Crystal & Space group & Functional & Volume per atom [Å^3/atom] & experiment \\
\hline
trigonal Zn₃Ge₃N₄ & P3̄m1 & DFT (r2SCAN) & 14.3 & - \\
monoclinic Ru₃P₄ & P2₁/m & r2SCAN+rVV10 & 14.4 & - \\
orthorhombic Ti₂SnO₄ & Pmma & r2SCAN+U+rVV10 & 13.0 & - \\
hexagonal BaCaPtAs₂ & P6₃mc & DFT (r2SCAN) & 25.9 & - \\
Mn3FeIr2 & Amm2 & DFT (r2SCAN) & 13.5 & - \\
monoclinic CuHfTaTe₅ & C2/m & r2SCAN+rVV10 & 28.8 & - \\
orthorhombic Rb₂K₂ZrPo₄ & Pnma & r2SCAN+rVV10 & 46.7 & - \\
triclinic CaSiO₂ & P1̄ & DFT (r2SCAN) & 13.6 & - \\
orthorhombic YAl₂ThO₅N & Pmc2₁ & DFT (r2SCAN) & 10.7 & - \\
orthorhombic Lu₂Co₃NiTl₂ & Pmm2 & DFT (r2SCAN) & 17.7 & - \\
monoclinic NaAgCuAuS₂ & Cc & DFT (r2SCAN) & 20.3 & - \\
orthorhombic BaNi & Cmcm & DFT (r2SCAN) & 33.5 & - \\
hexagonal SrHgSn & P6₃mc & r2SCANh & 29.1 & - \\
half-Heusler ScPdBi & F-43m & DFT (r2SCAN) & 22.6 & - \\
hexagonal Ta₂Fe₃Ge & P6₃/mmc & DFT (r2SCAN) & 13.6 & - \\
umangite (Cu₃Se₂) & - & r2SCAN+rVV10 & 17.1 & volume = 17.56 Å³/atom (diffraction) \\
triclinic Ga₅Si & P1̄ & DFT (r2SCAN) & 19.6 & - \\
monoclinic Zn₃ZrO₅ & Pc & DFT (r2SCAN) & 11.6 & - \\
orthorhombic CoPdS₂ & Pmmm & DFT (r2SCAN) & 17.6 & - \\
tetragonal MnTi₂₅O₅₂ & I4̄ & r2SCAN+U & 11.4 & - \\
Ti4MoOs3 & Im-3m & DFT (r2SCAN) & 14.8 & - \\
hexagonal Mg₃GeO₅ & P6₃/mmc & DFT (r2SCAN) & 10.1 & - \\
hexagonal Zn₂W₃O₈ & P6₃mc & r2SCANh & 11.0 & - \\
LiSi3BO8 & P1 & DFT (r2SCAN) & 11.4 & - \\